Calculated properties

Within PBE, the (001) surface plane of orthorhombic FeB (iron monoboride) (Cmcm) (8.8 Å thick film) is found to have an average distance from each atom to its closest neighbor of 1.942 Å, a slab thickness d between the centres of the outermost atoms of 7.292 Å and a separation of the closest pair of atoms of 1.778 Å. Within MACE-MPA-0 (machine-learned potential), the (001) surface of TiNiSi (P4/nmm) (18.6 Å film) is found to have an E_surf of 1.96 J/m^2. ZrGeO4 (I41/a) was studied in MACE-MPA-0+D3(BJ) (machine-learned potential), where its mean atomic volume equals 10.7 Å^3/atom. In the lab, it shows a volume of 10.41 Å³/atom (diffraction). A sheet of orpiment (As2S3) (P21/c) (2 layers) was studied in rev-vdW-DF2, where its cleavage energy Ecl equals 0.38 J/m^2. Within MACE-MPA-0 (machine-learned potential), monoclinic WNbTe₄ (Cm) (remark: doubtful: it includes the strain energy of another functional's geometry) is found to have a formation energy from the elements of -0.25 eV/atom. Within PBEsol, the (112̄0) surface plane of rhombohedral NbZrC₂ (R3̄m) (4.8 Å thick film) is found to have an E_surf of 3.55 J/m^2. willemite-II silicon nitride was studied in HSE03, where its calculated widest gap in the density of states around EF equals 5.260 eV and its calculated energy gap between occupied and unoccupied states equals 5.260 eV. Measurements on Si3N4 (amorphous) find a band gap of 5.0 eV (approximate value). La2BiO2 (I4/mmm) was studied in PBEsol, where its formation energy from the elements equals -2.76 eV/atom. A V_Ge× center (site 2 of 2) in monoclinic Ge₃SiO₈ (C2) (supercell size: 24 atoms, reference: pure elements) was studied in PBE+D3 (remark: doubtful: it includes the strain energy of another functional's geometry), where its energy of formation equals 10.98 eV. Within r²SCAN, cubic GeSn₇ (P4̄3m) is found to have a density of states within about 0.4 eV of the Fermi energy of 0.073 states/eV per atom. Within HSE06, the (001) surface plane of orthorhombic CaMgSi (calcium magnesium silicide) (Pnma) (4.1 Å thick film) is found to have an EA of 2.03 eV. A sheet of ZrMo2O8 (P-3m1) (2 layers) was studied in PBE+D3(BJ), where its average distance from each atom to its closest neighbor equals 1.791 Å, its vertical distance between the top and bottom atoms equals 12.99 Å and its mean interlayer distance equals 6.033 Å.